When tetragonal NiCo2Si6 (I4/mmm) (uniaxial strain ∥ [110]: +2%) is calculated with AM05, the DOS within ~0.2 eV of EF is 0.251 states/eV per atom. When FeSi-type MnSi (biaxially strained by -0.5% in the (001) plane) is calculated with DFT (LDA), the DOS within ~0.2 eV of EF is 0.879 states/eV per atom, the spin polarization ratio near the Fermi energy is -18.93 % and the maximum site-projected spin moment is 0.777 Bohr magnetons. Measurements on unstrained MnSi (B20, P213) find an ordered moment of 0.4 μB (for Mn, approximate, helical ordered state). When orthorhombic Sn2Cu3Au3 (Amm2) (uniaxial strain ∥ [100]: +3%) is calculated with DFT (LDA), the DOS within ~0.2 eV of EF is 0.269 states/eV per atom. When rock-salt GaAs (Fm-3m) is calculated with RPBE, the DOS within ~0.2 eV of EF is 0.602 states/eV per atom, the mean carrier speed at the Fermi energy is 8.845 10⁵ m/s, the modulus of rigidity (Hill average) is 19.72 GPa, the Young's modulus E in the Hill approximation is 53.65 GPa, the total energy per atom referenced to the zinc-blende (B3) structure is 353.8 meV/atom and the transverse sound velocity vt of the polycrystalline aggregate is 1.841 km/s. Measurements on GaAs (F-43m) find a shear modulus of 46.6 GPa, a Young's modulus of 117 GPa and a transverse speed of sound of 3.35 km/s (single crystal, 300 K, piezoelectrically active shear mode). When orthorhombic CuGe3Te4 (Cmmm) (uniaxial strain ∥ [001]: +1.6%, transverse dimensions constant) is calculated with DFT-PBE, the DOS within ~0.2 eV of EF is 0.449 states/eV per atom, the strain energy per atom is 1.744 meV/atom and the longitudinal stress in uniaxial tension (+) or compression (−) is 1.443 GPa. We ran optB88-vdW on monoclinic PtZrP2Cl2 (P2/m) (remark: doubtful) and found that its DOS within ~0.2 eV of EF is 0.287 states/eV per atom. We ran DFT-PBEsol on orthorhombic Co5Ir (Cmmm) and found that its DOS within ~0.2 eV of EF is 1.438 states/eV per atom, its spin polarization ratio near the Fermi energy is -29.20 % and its maximum site-projected spin moment is 1.527 Bohr magnetons. We ran DFT-PBE on monoclinic PdCoSi2 (P2_1) and found that its DOS within ~0.2 eV of EF is 0.419 states/eV per atom. We ran BLYP on hexagonal NbC (P6_3/mmc) and found that its DOS within ~0.2 eV of EF is 0.485 states/eV per atom and its mean carrier speed at the Fermi energy is 5.556 10⁵ m/s. We ran DFT-PBEsol on rhombohedral RuFe (R-3m) (remark: not the ground state) and found that its DOS within ~0.2 eV of EF is 1.222 states/eV per atom, its mean carrier speed at the Fermi energy is 3.939 10⁵ m/s and its spin polarization ratio near the Fermi energy is 3.99 %. When Nb2AlC MAX phase (P63/mmc) (+1.6% biaxial strain in the (11-20) plane) is calculated with DFT-PBE, the DOS within ~0.2 eV of EF is 0.411 states/eV per atom. We ran SCAN on hexagonal Co6MoW (P-6m2) (at a pressure of 10 GPa) and found that its DOS within ~0.2 eV of EF is 0.612 states/eV per atom, its spin polarization ratio near the Fermi energy is 18.55 % and its maximum site-projected spin moment is 0.623 Bohr magnetons. We ran SCAN on trigonal SnGeSi (P3m1) and found that its DOS within ~0.2 eV of EF is 0.023 states/eV per atom. We ran DFT (r2SCAN) on bcc Ag (remark: doubtful) and found that its DOS within ~0.2 eV of EF is 0.269 states/eV per atom. We ran DFT (LDA) on rhombohedral AlCuAsCl (R3m) (remark: doubtful) and found that its DOS within ~0.2 eV of EF is 0.183 states/eV per atom and its mean carrier speed at the Fermi energy is 7.884 10⁵ m/s. We ran PW91 on tetragonal TaHfSr2O6 (P4/mmm) and found that its DOS within ~0.2 eV of EF is 0.207 states/eV per atom. We ran AM05 on rock-salt LaP (Fm-3m) (sheared by +3.6% between the [110] and [001] axes) (remark: doubtful) and found that its DOS within ~0.2 eV of EF is 0.118 states/eV per atom. When trigonal TiRuHfN3 (P3m1) (lattice parameters set to HfZrTiN3 values) is calculated with DFT-PBEsol, the DOS within ~0.2 eV of EF is 0.578 states/eV per atom. When monoclinic PdCo3 (C2/m) is calculated with DFT-PBEsol, the DOS within ~0.2 eV of EF is 1.062 states/eV per atom, the mean carrier speed at the Fermi energy is 2.913 10⁵ m/s, the spin polarization ratio near the Fermi energy is -73.15 % and the maximum site-projected spin moment is 1.780 Bohr magnetons. We ran DFT-PBEsol on orthorhombic PtRhO4 (Cmmm) (uniaxial strain ∥ [010]: +1.5%, transverse dimensions constant) (remark: doubtful: the average over energy may be far from the value at the Fermi level itself, and can even change the other way) and found that its DOS within ~0.2 eV of EF is 0.661 states/eV per atom. When VSnS2Se2 (P3m1) (+1.6% biaxial strain in the (0001) plane) is calculated with LDA (VWN), the DOS within ~0.2 eV of EF is 0.465 states/eV per atom, the spin polarization ratio near the Fermi energy is 77.47 % and the maximum site-projected spin moment is 1.135 Bohr magnetons. We ran GFN1-xTB (tight binding) on SiGe7 (Cm) and found that its DOS within ~0.2 eV of EF is 0.040 states/eV per atom. When rhombohedral Zr3Hf2C5 (R-3m) ((10-10) biaxial strain, ε∥ = +1%, ε⊥ = 0) is calculated with RPBE, the DOS within ~0.2 eV of EF is 0.148 states/eV per atom. We ran DFT (r2SCAN) on Na4SrCS (P-6m2) (remark: doubtful) and found that its DOS within ~0.2 eV of EF is 0.139 states/eV per atom. We ran DFT-PBEsol on rhombohedral NiCo3GeSi3 (R3) (biaxially strained by -2% in the (0001) plane) and found that its DOS within ~0.2 eV of EF is 0.400 states/eV per atom and its mean in-plane stress (negative in compression) is -8.431 GPa. We ran PW91 on TaW5 (P2/m) and found that its DOS within ~0.2 eV of EF is 0.373 states/eV per atom. When a nanosheet of MoTa4S10 is calculated with r²SCAN+SOC, the DOS within ~0.2 eV of EF is 0.441 states/eV per atom. When delta-WC (at a pressure of 10 GPa) is calculated with DFT-PBE, the DOS within ~0.2 eV of EF is 0.141 states/eV per atom. We ran DFT-PBEsol on HfNb2MoSi4 (Pmmm) (at 10 GPa) and found that its DOS within ~0.2 eV of EF is 0.525 states/eV per atom. When monoclinic Ti2NiS2Se2 (Cm) (uniaxial strain ∥ [100]: -1%) is calculated with DFT-PBE, the DOS within ~0.2 eV of EF is 0.382 states/eV per atom. We ran WC on Hf2N (P42/mnm) (+3.6% biaxial strain in the (001) plane) and found that its DOS within ~0.2 eV of EF is 0.434 states/eV per atom. We ran DFT-PBEsol on a nanosheet of TaHfSe4 (-1% in-plane uniaxial strain perpendicular to the shortest lattice vector) and found that its DOS within ~0.2 eV of EF is 0.370 states/eV per atom.